| formula | space group | system | theory | remark | result | lab value |
|---|---|---|---|---|---|---|
| MnMoCo$_{6}$Ga$_{4}$ | I4/mmm, No. 139 | - | PBEsol | - | density of states within about 0.4 eV of the Fermi level 0.718 states/eV per atom; spin polarisation near the Fermi level 16.84 %; largest spin moment on one atom 2.968 μB | - |
| Hf$_{3}$Ti$_{2}$In$_{3}$ | Immm, No. 71 | +3.6% shear strain between [001] and [100] | r2SCAN | - | density of states within about 0.2 eV of the Fermi level 0.738 states/eV per atom; energy relative to the unstrained cell 6.178 meV/atom; shear stress 2.703 GPa | - |
| TiSn3S6Se2 | C2 | -1.6% biaxial strain in the (100) plane | PET-OMat-S (machine-learned potential) | - | energy relative to the unstrained cell 2.371 meV/atom; mean in-plane stress, positive in tension -0.987 GPa | - |
| ScVTa$_{2}$O$_{8}$ | P2, No. 3 | +1.5% biaxial strain in the (001) plane | PBEsol+DMFT | - | largest lasting moment of a d shell in the paramagnet 1.952 μB; largest instantaneous moment of a d shell 2.142 μB | - |
| Sc$_{4}$P$_{2}$Se$_{3}$ | C2/m, No. 12 | - | HSE06 | - | computed smallest direct gap 1.464 eV | - |
| Ru6Al4SiGe | C2/m | +0.5% uniaxial strain along [100] | SevenNet-0 (machine-learned potential) | - | energy relative to the unstrained cell 0.137 meV/atom; uniaxial stress, positive in tension 0.698 GPa | - |
| Zn$_{2}$InP$_{2}$ | I4/mmm, No. 139 | - | HSE06 | - | lowest optical phonon at the zone centre (negative if imaginary) -44.78 cm⁻¹ | - |
| SrGaSiH | P3m1, No. 156 | +1.2% biaxial strain in the (10-10) plane | SOGGA | doubtful: the differences between the cells may be largely numerical noise or rounding; without LO-TO splitting | highest zone-center phonon 1089 cm⁻¹ | - |
| Ir3Ni2GeSi4 | Amm2 | - | LDA | - | density of states within about 0.2 eV of the Fermi level 0.450 states/eV per atom | - |
| TaNbAs2 | Imm2 | +1.2% biaxial strain in the (001) plane | PBEsol | - | volume 17.3 Å³ per atom | - |
| Zn$_{3}$N$_{2}$ (trizinc dinitride) | Fmmm, No. 69 | -3.6% uniaxial strain along [001] | LDA | - | density of states within about 0.2 eV of the Fermi level 0.062 states/eV per atom | - |
| MgVF$_{6}$ | C2/m, No. 12 | +2% biaxial strain in the (100) plane | r2SCAN | - | largest spin moment on one atom 0.836 μB; energy relative to the unstrained cell 2.992 meV/atom; mean in-plane stress, positive in tension 1.748 GPa | - |
| Rb2TeSeS4 | No. 1 | uniaxially strained by -2.4% along [001] | HSE03+SOC | - | computed smallest direct gap 1.846 eV | - |
| Au$_{4}$InSb$_{3}$ | Cmmm, No. 65 | - | MACE-MPA-0 (machine-learned potential) | - | formation energy -0.08 eV per atom | - |
| VSn$_{3}$S$_{7}$Se | P3m1, No. 156 | - | rVV10 | - | volume 22.7 Å³ per atom | - |
| GeWSSe3 | Pm | - | LDA | - | computed band gap 0.00 eV | - |
| Cu$_{2}$As$_{2}$O$_{7}$ (copper diarsenate) | C2/m, No. 12 | - | r2SCAN | - | lattice constant a 7.175 Å; lattice constant b 8.254 Å; lattice constant c 4.907 Å; density 4.760 g/cm³; mean distance to the nearest neighbour 1.729 Å; β of the conventional cell 111.0 ° | Cu2As2O7 (monoclinic): density = 4.67 g/cm³ |
| CsCdInCl6 | P312 | - | optPBE-vdW | - | shear modulus (Hill average) 5.95 GPa; Young's modulus (Hill average) 16.04 GPa; elastic constant C11 33.35 GPa; elastic constant C12 18.49 GPa; elastic constant C13 13.68 GPa | - |
| Pd6Se | R-3m | +1% uniaxial strain along [1-100] | r2SCAN | doubtful: the average over energy may be far from the value at the Fermi level itself, and can even change the other way | density of states within about 0.2 eV of the Fermi level 0.794 states/eV per atom | - |
| Hf$_{4}$MnGa | P4/mcc, No. 124 | - | r2SCAN | - | density of states within about 0.4 eV of the Fermi level 1.103 states/eV per atom | - |
| Ru$_{2}$ZnGa | I4/mmm, No. 139 | - | PBEsol | - | bulk modulus 189 GPa | - |
| MgGeS2 | P4/mmm | - | TPSSh | - | volume 18.5 Å³ per atom | - |
| Ag$_{3}$LaAs$_{2}$ | P-3m1, No. 164 | - | r2SCAN | - | median energy of the optical transitions 2.127 eV | - |
| BeHg$_{2}$ZnTe$_{4}$ | R3m, No. 160 | - | HSE06 | - | volume 30.4 Å³ per atom | - |
| Ag$_{5}$Si | P-62m, No. 189 | - | LDA | - | formation energy 0.07 eV per atom | - |
| MnCu$_{4}$In | F-43m, No. 216 | spins up-up-down-down | PBEsol | - | density of states within about 0.4 eV of the Fermi level 0.461 states/eV per atom; largest spin moment on one atom 3.781 μB | MnCu4In (P63mc): ordered moment = 4.5 μB (for Mn, at 22 K, by neutron diffraction) |
| PtRuNiSi3 | Pm | - | PBEsol | - | density of states within about 0.4 eV of the Fermi level 0.303 states/eV per atom | - |
| Zr$_{2}$Co$_{2}$Ag | Immm, No. 71 | - | r2SCAN | - | formation energy -0.10 eV per atom | - |
| CrGaF$_{6}$ | P3, No. 143 | - | r2SCAN | - | largest spin moment on one atom 2.855 μB; energy relative to the R-3 order -0.350 meV/atom | - |
| SnGe$_{6}$Se$_{3}$Te$_{4}$ | R3m, No. 160 | - | r2SCAN+rVV10 | doubtful: the gap is so narrow that the bands may be inverted | electron effective mass 0.21 electron masses | - |
| BaCaNi$_{2}$Si$_{2}$ | P4mm, No. 99 | - | OFR2 | - | formation energy -0.53 eV per atom | - |
| Mg5HgS4Se2 | P3m1 | -1.5% biaxial strain in the (11-20) plane | B1WC | - | onset of strong absorption (10 per μm) 4.162 eV; reflectance at 589 nm 15.44 %; refractive index at 589 nm 2.294; extinction coefficient at 589 nm 0.004; refractive index at 193 nm 2.944; extinction coefficient at 193 nm 0.859 | - |